Simulation summary

[MACE-MPA-0 (machine-learned potential)] C1 Cr1 Ti1 (R3m): atomic volume = 11.0 Å³ per atom
[GGA-PBEsol] Cr4Ga (I4/m), (100) surface, 9.5 Å film (remark: doubtful): density of states within about 0.2 eV of the Fermi energy = 0.633 states/eV per atom, degree of spin polarisation around EF = -17.78 %, maximum spin magnetic moment on a single atom = 1.767 μB
[HSE06+D3] Ca1 H1 I1 (P4/nmm): atomic volume = 24.1 Å³ per atom; vs lab value: volume = 24.70 Å³/atom (diffraction)
[r²SCAN] InGaP2 (P-4m2): cell parameter a = 4.003 angstrom, unit-cell parameter c = 22.87 angstrom